Calculated properties

Q: What does evGW0 give for magnesium beryllium selenide (MgBe4Se5) (No. 82)?
A: The computed band gap Eg is 4.57 eV.

Task: estimate the HSE06 hybrid DFT result for indium selenide (InSe) (No. 9).
Answer: computed band gap Eg 1.29 eV
Measurements on InSe (R3m) find a band gap of 1.22 eV (modulated reflectance at room temperature).

Q: What does HSE06 hybrid DFT give for Ta2HfMg3Nd2La2Ba2O18 (No. 2) (remark: 4f levels left out)?
A: The computed band gap Eg is 5.68 eV.

Task: estimate the HSE06 hybrid DFT result for K2NaNi3H9 (R-3m).
Answer: computed band gap Eg 2.76 eV